Sr2ReCdO6 (space group Fm-3m)
functional: SevenNet-l3i5 (machine-learned potential)
remark: without LO-TO splitting
top zone-centre optical mode: 807 cm^-1

C₈H₇ClO₂Ru (space group P-1, triclinic)
functional: GW (G0W0@r2SCAN)
calculated minimum vertical band gap: 5.154 eV

BaMgCu (space group P4/nmm, tetragonal)
functional: DFT-PBEsol
second-order elastic constant C33: 18.59 GPa
second-order elastic constant C44: 12.59 GPa
Poisson's ratio (Hill): 0.265
vL (polycrystal): 2.791 km/s
transverse sound velocity vt of the polycrystalline aggregate: 1.577 km/s
Debye temperature from elastic constants: 171.4 K

Zn₄SSe₂Te (space group Pmm2, orthorhombic)
functional: DFT-PBEsol
remark: doubtful: the k-mesh, or the interpolation on it, may be too coarse
direction-averaged optical dielectric constant: 7.714

W₂Mn₄GeSi (space group P4/mmm, tetragonal)
functional: DFT-r2SCAN
average DOS within approximately ±0.2 eV of the Fermi level: 0.293 states/eV per atom
Voigt–Reuss–Hill shear modulus: 129.6 GPa
aggregate Young's modulus Y (VRH): 336.0 GPa
second-order elastic constant C11: 454.1 GPa
second-order elastic constant C12: 184.8 GPa
second-order elastic constant C13: 174.0 GPa

SrCa₄MgSe₆ (space group C2/m, monoclinic)
functional: DFT-r2SCAN
directional harmonic mean hole mass ⟨1/mh*⟩⁻¹: 0.435 mₑ
median optical excitation energy: 6.249 eV

Ge₂ZrTiO₆ (space group Pm, monoclinic), on the lattice of Ge2HfZrO6
functional: LAK
calculated band gap: 2.63 eV

V₃Ge (space group Cmcm, orthorhombic)
functional: optB88-vdW
remark: doubtful: it includes the strain energy of another functional's geometry
E_f: -0.25 eV per atom
experiment: V3Ge (cubic, Pm-3n): formation enthalpy -141.2 kJ/mol (298 K)

Ge₂S₃H₂ (space group R-3, rhombohedral), at 3 GPa
functional: RS-DDH
calculated minimum vertical band gap: 3.677 eV

AuIn₂ (space group Pnma, orthorhombic), +1.6% biaxial strain in the (100) plane
functional: DFT-r2SCAN
maximum first-shell bond length around indium: 3.582 angstrom
out-of-plane strain normal to (100): -2.240 %

K₂BaIrO₅ (space group Immm, orthorhombic)
functional: DFT-PBEsol
E_f: -1.59 eV per atom

CrFeCo₄Al₂ (space group R-3m, rhombohedral)
functional: DFT-HSE06
calculated band gap: 0.00 eV

LiBaSbICl5 (space group P1)
functional: PET-OMat-S (machine-learned potential)
Voigt–Reuss–Hill shear modulus: 7.41 GPa
aggregate Young's modulus Y (VRH): 19.83 GPa
Poisson's ratio (Hill): 0.337
vL (polycrystal): 3.032 km/s
transverse sound velocity vt of the polycrystalline aggregate: 1.503 km/s
Debye temperature from elastic constants: 158.1 K

C₂₃H₁₁F₅Te₂S₂ (space group P-1, triclinic)
functional: HSE06+D3(BJ)
calculated band gap: 2.27 eV

SnPb₂O₄ (space group Pmc2₁, orthorhombic)
functional: MACE-MPA-0 (machine-learned potential)
E_f: -1.25 eV per atom

Cd₃AlGa₂Bi₃Te₃ (space group Cm, monoclinic), Cm order with 56% unlike pairs
functional: DFT-PBEsol
ΔE relative to the Cm ordered structure (67% unlike pairs): -0.162 meV/atom

Ca2Au5Al2 (space group P4/mmm)
functional: DFT-PBEsol
remark: doubtful
average DOS within approximately ±0.2 eV of the Fermi level: 0.397 states/eV per atom

Mg2CdBN3 (space group P63/mmc), on the lattice of Mg2ZnBN3
functional: DFT (LDA)
calculated band gap: 0.00 eV

tellurium (space group P3₁21, trigonal), +2.4% uniaxial strain along [0001], other dimensions held
functional: TPSSh
strain energy: 4.091 meV/atom
uniaxial stress σ (positive in tension): 1.603 GPa

ilmenite-type magnesium metastannate (space group R-3, rhombohedral)
functional: DFT-PBEsol
Voigt–Reuss–Hill shear modulus: 78.69 GPa
aggregate Young's modulus Y (VRH): 201.4 GPa
second-order elastic constant C11: 288.9 GPa
second-order elastic constant C12: 124.2 GPa
second-order elastic constant C13: 83.66 GPa

MgHg3Se3Te (space group Pmm2)
functional: SCAN
average DOS within approximately ±0.2 eV of the Fermi level: 0.387 states/eV per atom

Ag₃NbSeTe₃ (space group Ima2, orthorhombic), Cm order with 42% unlike pairs
functional: MACE-MPA-0 (machine-learned potential)
E_f: -0.33 eV per atom

BiAlCl₆ (space group R-3, rhombohedral)
functional: SevenNet-0 (machine-learned potential)
atomic volume: 26.5 Å^3/atom
experiment: BiAlCl6 (P21/c): volume 29.79 Å³/atom (diffraction)

LaCoPbN (space group P4/nmm)
functional: DFT-PBEsol
E_f: -0.37 eV per atom

HgTl₂PbBr₄ (space group C2/m, monoclinic), -1.5% biaxial strain in the (100) plane
functional: SevenNet-l3i5 (machine-learned potential)
remark: doubtful: it relaxed to a cell whose proportions differ from the given one's by over 8%
strain energy: 0.619 meV/atom
average in-plane normal stress (+ tensile, − compressive): -0.178 GPa

CBr4N2S3 (space group Pna21)
functional: HSE06+D3(BJ)
atomic volume: 23.3 Å^3/atom

Be5Fe (space group F-43m), -1.5% uniaxial strain along [001]
functional: DFT-PBEsol
atomic volume: 8.0 Å^3/atom

indium suboxide, nanosheet
functional: r2SCAN+rVV10
work function φ: 4.37 eV

Ta4Os2NiPdSn4 (space group I-4), +3% biaxial strain in the (001) plane
functional: DFT-HSE06
cell length a: 6.323 angstrom
lattice parameter c: 11.96 angstrom
D_calc: 12.12 g cm⁻³
mean nearest-neighbor separation: 2.633 angstrom
smallest first-neighbour distance of palladium: 2.694 angstrom
maximum first-shell bond length around palladium: 2.742 angstrom

NaRuO3 (space group P21/m)
functional: DFT-HSE06
largest local spin magnetic moment μ_spin: 0.631 Bohr magnetons

Ce₂Se₂BrCl (space group P-4m2, tetragonal), +2% uniaxial strain along [001]
functional: OFR2
magnetic moment: 0.33 μ_B/atom

Mo3C2 (space group Cmcm), on the lattice of Fe3C2
functional: DFT (LDA)
average DOS within approximately ±0.2 eV of the Fermi level: 0.328 states/eV per atom